Si15Cl in Cm, intermediate pair configuration by B3PW91 (remark: doubtful: the step to a band edge, which was taken from another method's bands, may not hold here) → computed energy gap between occupied and unoccupied states 0.000 eV
Cd4HgSeTe4 in Cm, (010) surface, 4.5 Å film by HISS → E_vac − E_CBM 3.3 eV
ZrPd3 in I4/mmm by r2SCAN → ΔHf -0.8 eV atom⁻¹ [measured: ZrPd3 (P63/mmc): formation enthalpy = -337.6 kJ/mol (powder, direct synthesis calorimetry)]
Al8PAs5Sb2 in Cm, neutral V_Al (site 5 of 8), 32-site supercell, all Δμ = 0 relative to the elemental phases by PBEsol (remark: doubtful) → ΔEf 2.5 eV
BaRuIrGe2 (100) surface in I-4m2, 4.3-Å-thick slab by PBEsol+DMFT → computed band-gap energy 0.0 eV
La6AgAuO12 in C2/m by SCAN+rVV10 → median optical transition energy E_med 7.364 eV
SrIrNiZn in R3m, neutral V_Zn, supercell of 32 atoms by r2SCAN+rVV10 → density of states within about 0.4 eV of the Fermi energy 0.632 states/eV per atom
NiAs-type PtSn in P63/mmc by MS0 → density of states within about 0.4 eV of the Fermi energy 0.359 states/eV per atom
kesterite Cu2ZnGeS4 in I-4, Ir_Zn, 1 out of 4 by PBEsol (remark: doubtful) → ΔE_sub 2.8 eV
Cs2PdH2 (001) surface in Pnnm, 8.1-Å-thick slab by PBEsol → E_vac − E_VBM 3.1 eV
Sr4BiP2 in I-42d by HSE06 → bulk modulus K 33 GPa
La2RuN3 in Immm, neutral N vacancy (next to 2 Ru), 30-atom cell, from the pure elements by PBEsol → ΔEf 1.6 eV
NaSrAs in F-43m, neutral Sr vacancy, 24-atom cell, from the pure elements by HSE06 (remark: doubtful: it includes the strain energy of another functional's geometry) → ΔEf 4.6 eV
Sc2ZrO in P63/mmc by PBEsol → density of states within about 0.2 eV of the Fermi energy 0.770 states/eV per atom, GH 59.19 GPa, Hill-averaged Young's modulus 149.9 GPa, C11 207.7 GPa, C12 65.10 GPa, C13 52.35 GPa
SrMnRhGe2 in I-4m2, (100) surface, 6.2 Å film by HSE06 → density of states within about 0.2 eV of the Fermi energy 0.334 states/eV per atom, spin polarization near the Fermi level -4.53 %, largest single-site spin moment (m_max) 4.008 μB
Ti4Al3, (0001) film, about 11 Å thick, with Si for the outermost Al by PBEsol → density of states within about 0.2 eV of the Fermi energy 0.957 states/eV per atom, spin polarization near the Fermi level 6.58 %, largest single-site spin moment (m_max) 0.581 μB
Ba2MoO4 in I4/mmm by HSE06 (remark: doubtful: it includes the strain energy of another functional's geometry) → ΔHf -2.4 eV atom⁻¹
LiScPdSn (110) surface in F-43m, 4.6-Å-thick slab by LDA → E_vac − E_VBM 2.7 eV
Ge3Si6C in Imm2, neutral Si_Ge (site 1 of 3), 50-site supercell, all Δμ = 0 relative to the elemental phases by PET-OMat-S (machine-learned potential) → ΔEf -0.1 eV
HfTiSSe3 in Pm, isolated sheet, 3 layers thick by N12 (remark: doubtful) → electron work function 5.2 eV
ScZnIn2 in Cmcm by HSE06 → computed band-gap energy 0.0 eV
Ba2GeO4 in I4/mmm by WC (remark: doubtful: it includes the strain energy of another functional's geometry) → ΔHf -2.5 eV atom⁻¹
C49 TiSi2 in Cmcm, (110) surface, 10.2 Å film by PBEsol → electron work function 3.4 eV [measured: TiSi2 (Fddd): work function = 4 eV]
Rb4BeP2 (11-20) surface in R-3m, 5.7-Å-thick slab by PBEsol → computed band-gap energy 0.5 eV